We ran r2SCAN on Ti3NbC4 (space group Cmmm) (remark: 100% if the elements aren't told apart) and found that its proportion of the equilibrium particle surface occupied by the dominant facet type is 67 %.

When CsTaB2O6 (space group Pmn2_1) is calculated with r2SCAN, the atomic volume is 14.6 Å3/atom. Experimentally, it has a volume of 14.41 Å³/atom (diffraction).

We ran HSE06 on Sr3AlSb3 (space group Cmce) and found that its calculated band gap is 1.05 eV. Experimentally, it has a band gap of 0.7 eV.

We ran r2SCAN on a (112)-oriented surface of SrCdGa3 (space group I-4m2) (remark: on (112), next to Ga) and found that its dissociation barrier of adsorbed H2 (r2SCAN) is 0.76 eV, its r2SCAN H2(g) dissociative chemisorption barrier is 0.661 eV and its r2SCAN transition-state energy for H2 dissociation is 0.66 eV.

When CaGa2S4 (space group Cccm) is calculated with r²SCAN+rVV10, the formation energy from the elements is -1.31 eV/atom.

When a (100)-oriented surface of Ca23CrHf4O32 (space group P2/m) is calculated with r2SCAN, the γ_surf is 0.81 J/m^2.

When Ag24NiSb7O32 (space group C2) is calculated with r2SCAN, the compression modulus is 102 GPa.

We ran r2SCAN on BaHf4N6 (space group C2/m) and found that its modulus of rigidity (G) is 79 GPa and its Young's modulus is 202 GPa.

We ran the study of doping limits (r²SCAN+rVV10, against HSE06's band edges) on ordered Sb2Se2.625S0.375 (space group P-1) and found that its n-type doping limit below the CBM is 0.34 eV, its p-type pinning level E_pin − E_VBM is 0.10 eV and its higher of the two doping limits, each measured into the gap from its band edge is 0.34 eV.

We ran r²SCAN+rVV10 on Lu3PdAl3Ge2 (space group P-62m) and found that its elongation ratio of the Wulff shape is 1.22, its degree of flatness of the equilibrium particle shape is 1, its proportion of the equilibrium particle surface occupied by the dominant facet type is 44 %, its weighted surface energy γ̄ (Wulff shape) is 1.50 J/m^2, its formation energy ΔEf for a 5 nm crystallite is -0.643 eV/atom and its equilibrium morphology sphericity is 0.96.

When Ba8Ta7O24 (space group P-3m1) is calculated with r2SCAN, the density ρ is 8.29 g/cc, the decomposition energy ΔEd (compound minus competing phases) is 13 meV/atom, the cohesive energy (E_coh) is 6.85 eV/atom and the DOS at EF is 0.11 per eV per atom.

When Sr3Sc4O9 (space group R3) is calculated with HSE06, the atomic volume is 13.7 Å3/atom.

When Fe6CoSi (space group R3m) is calculated with r2SCAN, the density ρ is 7.72 g/cc, the decomposition energy ΔEd (compound minus competing phases) is 14 meV/atom, the cohesive energy (E_coh) is 4.84 eV/atom and the DOS at EF is 0.56 per eV per atom.

We ran band alignment (HSE06, as a correction to r²SCAN+rVV10) on a (110)-oriented surface of Cu2ZnGeTeS3 (space group Cm) (against: water) (remark: from the mean of two unlike faces) and found that its HER driving force of conduction-band electrons at pH 7 from HSE06 is -0.09 eV, its HSE06 driving force for water oxidation at pH 7 is 0.03 eV and its limiting driving force for water splitting at pH 7 (HSE06) is -0.09 eV.

We ran r²SCAN+U on Sr2CoCrO6 (space group Cm) and found that its net magnetic moment μ is 0.00 Bohr magnetons per atom.

We ran r²SCAN, quasi-harmonic to first order on MnCo (space group Pm-3m) and found that its average linear CTE at 300 K (r2SCAN) is 9.0 10⁻⁶/K, its average linear thermal expansion coefficient from 300 to 1000 K calculated with r2SCAN is 9.9 10⁻⁶/K, its r2SCAN-calculated mean Grüneisen constant at 300 K is 1.62 and its αV BT (300 K, r²SCAN) is 5.34 MPa/K.

We ran PET-MAD on a (001)-oriented surface of TaPd2Cu (space group Pmmn) and found that its E_ads(H2O, molecular) (MLIP energies and geometries) is -0.67 eV.

We ran the single-layer tool (HSE06, on r²SCAN+D4's structure) on 1T-ZrS2 (space group P-3m1) and found that its isolated monolayer bandgap (HSE06) is 2.04 eV.

When Bi2MgO5 (space group Pbca) is calculated with HSE06, the atomic volume is 13.9 Å3/atom.

When a (103)-oriented surface of HoNi2Al5 (space group Immm) (no spin) is calculated with r2SCAN, the γ_surf is 1.43 J/m^2.

When the (010) surface of Sc5HfN5 (space group C2/m) is calculated with r2SCAN, the γ_surf is 1.38 J/m^2.

We ran r²SCAN+rVV10 on a neutral copper-site vacancy in ordered CuGaTe0.5Se1.5 (space group C2) (Cu-rich) and found that its formation energy is 0.12 eV.

We ran r²SCAN+rVV10 on NiAs-type RhBi (space group P6_3/mmc) and found that its atomic volume is 20.7 Å3/atom. As measured, it has a volume of 20.55 Å³/atom (diffraction).

When Sc2VAl3 (space group R-3m) is calculated with PBEsol, the atomic volume is 17.6 Å3/atom.